CuIr2 in P-3m1 was studied in PET-OMat-S (machine-learned potential), where its average volume per atom equals 14 A^3/atom.
AuZn4Zr in P6/mmm, #191 (+1.6% equibiaxial strain in (11-20)) was studied in DFT-PBEsol (remark: without LO-TO splitting), where its highest phonon wavenumber at q = 0 (without LO–TO splitting) equals 226 cm^-1.
BaO4Sr in Cmmm, #65 was studied in AFQMC, where its crystal binding energy relative to isolated atoms equals 4.512 eV atom⁻¹.
Pb3SnSe2Te2 in R3m was studied in DFT-PBEsol, where its isotropic shear modulus μ (Hill approximation) equals 29.17 GPa, its aggregate Young's modulus Y (VRH) equals 73.11 GPa, its elastic stiffness c11 equals 86.80 GPa, its elastic stiffness c12 equals 23.59 GPa and its elastic stiffness c13 equals 38.24 GPa.
Within DFT-PBEsol, InO4Sb in I-4, #82 (remark: doubtful: it relaxed to a cell whose proportions differ from the given one's by over 8%) is found to have a computed minimum direct band gap of 2.267 eV.
GeHfO8Sn2 in Cmm2, #35 was studied in r2SCAN+D3(BJ) (remark: without LO-TO splitting), where its highest phonon wavenumber at q = 0 (without LO–TO splitting) equals 804 cm^-1.
SrAl in Cmcm was studied in DFT-r2SCAN, where its ρ(300 K) equals 43 uOhm cm.
Within DFT-HSE06, H3Na2Rb in Immm, #71 (-0.75% axial strain in the [001] direction) is found to have a computed band gap E_g of 4.1 eV.
Al2Cu2Hf2NiRh in P-4m2, #115 was studied in DFT-r2SCAN, where its 300 K lattice-scattering resistivity in the basal plane equals 54.74 uOhm cm, its phonon-limited resistivity along the c axis at room temperature equals 48.35 uOhm cm, its λ_ep equals 0.687 and its electron mean free path λ (300 K) equals 2.990 nm.
Al4BaSr in Imm2, #44 was studied in DFT-PBEsol, where its DOS within ~0.2 eV of E_F equals 0.175 states/eV per atom, its isotropic shear modulus μ (Hill approximation) equals 35.16 GPa, its aggregate Young's modulus Y (VRH) equals 83.30 GPa, its directionally averaged bare plasma frequency equals 2.290 eV, its product of resistivity and electron mean free path, averaged over directions equals 53.12 10⁻¹⁶ Ω m² and its Voigt-Reuss-Hill Poisson ratio ν_VRH equals 0.185.
Within SCAN, MgNi in R-3m, #166 is found to have a computed band gap E_g of 0.0 eV.
GeTaV in I4/mmm, #139 was studied in DFT-PBEsol, where its lowest Γ-point phonon frequency excluding acoustic modes (imaginary reported as negative) equals 85.90 cm^-1.
Within DFT-r2SCAN, NbSnZr in I4/mmm, #139 is found to have an a-axis length of 4.061 Å, a c-axis length of 15.48 Å, a calculated density of 7.878 g/cc, a mean NN distance of 2.902 Å and a Sn–neighbour distance averaged over the 9 closest atoms of 2.934 Å.
BaCu2In in R-3m, #166 was studied in optB88-vdW, where its average volume per atom equals 25 A^3/atom.
Pt2CdZn in Pmmm was studied in DFT-HSE06, where its DOS within ~0.2 eV of E_F equals 0.173 states/eV per atom and its avg. Fermi velocity v_F equals 12.67 10⁵ m/s.
Within DFT-r2SCAN, Al8P3As4Sb in Pm is found to have an average volume per atom of 23 A^3/atom.
Within PET-OMat-S (machine-learned potential), ScKTe2 in P-3m1 is found to have an isotropic shear modulus μ (Hill approximation) of 18.49 GPa, an aggregate Young's modulus Y (VRH) of 45.89 GPa, an elastic stiffness c11 of 55.18 GPa, an elastic stiffness c12 of 16.02 GPa, an elastic stiffness c13 of 16.58 GPa and an elastic stiffness c33 of 56.91 GPa.
Within DFT-HSE06, CoIrNbRu in Pmmm, #47 (under 4.5 GPa) (remark: without LO-TO splitting) is found to have a highest phonon wavenumber at q = 0 (without LO–TO splitting) of 236 cm^-1.
CuPdSnZr in F-43m, #216 was studied in DFT-r2SCAN, where its average volume per atom equals 17 A^3/atom.
Within DFT-HSE06, STeZn2 in R3m, #160 is found to have a computed band gap E_g of 1.2 eV. In experiments on ZnS0.5Te0.5 (alloy), the band gap is 2.36 eV.
Within DFT-r2SCAN, Cs2Na3LiF6 in C2 is found to have an a-axis length of 5.948 Å, a b of 11.08 Å, a c-axis length of 5.950 Å, a calculated density of 3.876 g/cc, a mean NN distance of 2.244 Å and a β angle of the conventional unit cell of 95.21 °.
Within r2SCAN+rVV10, Ni3S in Cmcm, #63 (+1.5% equibiaxial strain in (001)) is found to have an average volume per atom of 11 A^3/atom.
Within DFT (LDA), CGe4SiSn2 in Pm, #6 is found to have a DOS within ~0.4 eV of E_F of 0.241 states/eV per atom and a mixing enthalpy with respect to Pm Ge4Si3C and Pm Ge4Sn3C of 70.18 meV per atom.
AuCTi2 in R3m, #160 was studied in PET-OMAD-S (machine-learned potential), where its elastic stiffness c44 equals 48.59 GPa, its Voigt-Reuss-Hill Poisson ratio ν_VRH equals 0.333, its longitudinal sound velocity v_l (polycrystalline) equals 5.033 km s⁻¹, its isotropic aggregate V_S equals 2.519 km s⁻¹ and its elastic Debye temperature θ_D equals 353.8 K.
B11 AuTi in P4/nmm, #129 was studied in HSE03, where its DOS within ~0.2 eV of E_F equals 0.431 states/eV per atom and its avg. Fermi velocity v_F equals 4.986 10⁵ m/s.
BFe in Cmcm, #63 was studied in vdW-DF2, where its average volume per atom equals 8 A^3/atom. Experiment gives BFe (Pnma) a volume of 8.23 Å³/atom (300 K, diffraction).
Ba2Ca2SiGeS8 in Pm was studied in DFT-HSE06, where its average volume per atom equals 25 A^3/atom.
Within r2SCAN+D3(BJ), PtS4Se2Zr2 in P3m1, #156 is found to have an average volume per atom of 22 A^3/atom.
Na2RaS4Si in I-42m, #121 was studied in r2SCAN+D3(BJ), where its lowest Γ-point phonon frequency excluding acoustic modes (imaginary reported as negative) equals 76.31 cm^-1, its one-third of the trace of the high-frequency dielectric tensor equals 3.942, its direction-averaged n(0) equals 1.986 and its refractive index difference n_e − n_o equals 0.044.
Within DFT-r2SCAN, BiP3 in R3, #146 (remark: without LO-TO splitting) is found to have a highest phonon wavenumber at q = 0 (without LO–TO splitting) of 408 cm^-1.
PtRh4Ti5 in P4/mmm was studied in DFT-r2SCAN, where its lowest Γ-point phonon frequency excluding acoustic modes (imaginary reported as negative) equals 49.34 cm^-1.
Within DFT-r2SCAN, Ba3BrPbSbSe2 in Immm, #71 is found to have a DOS within ~0.4 eV of E_F of 0.115 states/eV per atom and a highest Gamma-point phonon wavenumber of the calculated cell of 134.6 cm^-1.